Computed values

CuTlSSe (space group Pmm2) / PBEsol / min. optical phonon freq. at Γ (imag. as negative): 46.57 cm^-1
manganese telluride (MnTe) (space group P63/mmc), at a pressure of 3 GPa / r²SCAN / magnetic moment per atom: 2.16 Bohr magnetons per atom
AgPbN (space group P63mc), on the lattice of AgSnN / PBE / ⟨dNN⟩: 2.369 Å / ⟨d⟩ from the Pb site to its 3 NNs: 2.280 Å
HfSnC2 (space group Cm), shear strain of +4.5% between the [010] and [001] directions / PBE / ΔE vs. the undeformed cell: 7.058 meV atom⁻¹ / τ_shear: 3.092 GPa
bcc tantalum / PBEsol / near-Fermi-level density of states (DOS, window half-width ≈ 0.2 eV): 1.305 states/eV per atom / mean Fermi velocity ⟨vF⟩: 6.147 10⁵ m/s / melting point: 3025 K; vs experiment: melting point 3269 K (commercially pure)
Pb2TiTaO6 (space group P4/mmm) / vdW-DF-cx / enthalpy of formation: -2.47 eV per atom
HfZrSn2O8 (space group Pm) / PBEsol / electron band mass: 0.60 mₑ
NbCrPb (space group P-62m) / PBEsol / near-Fermi-level density of states (DOS, window half-width ≈ 0.2 eV): 0.841 states/eV per atom / spin polarisation in the vicinity of the Fermi level: -14.89 % / maximum spin magnetic moment on a single atom: 2.453 Bohr magnetons
Nb2AlNi (space group Pmm2), at a pressure of 8 GPa / SevenNet-l3i5 (machine-learned potential) / cell volume per atom: 15.1 Å³ per atom
GeBiSbTe4 (space group R-3m), at 2 GPa / rVV10 / theoretical min. direct gap: 0.314 eV; vs experiment: GeBiSbTe4 (trigonal, R-3m) at ambient pressure: band gap 0.2 eV
PbBi (space group Fm-3m) / MS2 / cell volume per atom: 32.5 Å³ per atom
Ta4Nb2N3 (space group C2/m) / LDA / near-Fermi-level density of states (DOS, window half-width ≈ 0.2 eV): 0.366 states/eV per atom
ordered Sn1.5Ge2.5C (space group Imm2), (001)-plane biaxial strain: +3%, cell clamped out of plane / revPBE+D3(BJ) (remark: doubtful: the k-mesh, or the interpolation on it, may be too coarse) / near-Fermi-level density of states (DOS, window half-width ≈ 0.2 eV): 0.186 states/eV per atom
PbSc2B2S7 (space group R32) / PBE / hole eff. mass (directional harmonic avg.): 1.415 mₑ
SrHfRu4Si4 (space group C2/m), biaxial ε∥ = +1.6%, (010) plane / RPBE / near-Fermi-level density of states (DOS, window half-width ≈ 0.2 eV): 0.503 states/eV per atom
BiP6 (space group C2/m) / LDA / cell volume per atom: 18.2 Å³ per atom
La4N2Se3 (space group Pnnm), in the unit cell of La4N2S3 / PBE / electron band mass: 0.90 mₑ
RuFe2Pt (space group P4/mmm) / RPBE (remark: not the ground state) / magnetic moment per atom: 1.88 Bohr magnetons per atom
Sc2Ti2O7 (space group C2/m) / MACE-MPA-0 (machine-learned potential) / enthalpy of formation: -3.46 eV per atom
tetragonal WO3 (space group P4/ncc) / HSE06@PBE / theoretical bandgap: 2.75 eV; vs experiment: WO3 (phase not stated): band gap 2.8 eV (orthorhombic)
Ba3HfTi2O9 (space group P4mm), under uniaxial strain of -2% in the [001] direction / PBE / ΔE vs. the undeformed cell: 1.692 meV atom⁻¹ / longitudinal stress in uniaxial tension (+) or compression (−): -2.329 GPa
Sr2Cu2SiGe (space group Pmm2), biaxial ε∥ = +2%, (001) plane / PBEsol / cell volume per atom: 23.0 Å³ per atom
Nd2Ni9B6 (space group P6/mmm) / PBE / cell volume per atom: 11.7 Å³ per atom
c-hafnium oxide / PBE / cell volume per atom: 10.7 Å³ per atom; vs experiment: volume 11.15 Å³/atom (diffraction)
In4Se3S (space group R3m) / HSE06 / theoretical min. direct gap: 0.748 eV
InAl5Sb6 (space group Cm) / SevenNet-0 (machine-learned potential) / cell volume per atom: 31.2 Å³ per atom
Fe3CoNi8 (space group Pmmm), biaxial ε∥ = -2.25%, (100) plane / LDA / near-Fermi-level density of states (DOS, window half-width ≈ 0.4 eV): 0.882 states/eV per atom / spin polarisation in the vicinity of the Fermi level: -49.62 % / maximum spin magnetic moment on a single atom: 2.775 Bohr magnetons
Hf3TiO8 (space group C222), +1% biaxial strain in the (001) plane / LDA+U / theoretical bandgap: 3.18 eV
ordered GaAs0.8Sb0.2 (space group Cm) / PBEsol / shortest Sb–neighbor distance in the first coordination shell: 2.594 Å / d_max from Sb to its first coordination shell: 2.627 Å
ZrWO2 (space group P-6) / WC / near-Fermi-level density of states (DOS, window half-width ≈ 0.4 eV): 0.586 states/eV per atom
VSSe, two-dimensional crystal / r²SCAN / electron affinity: 5.46 eV
InAl3P2As2 (space group R3m), at a pressure of 2 GPa / PBE+D3 / cell volume per atom: 22.9 Å³ per atom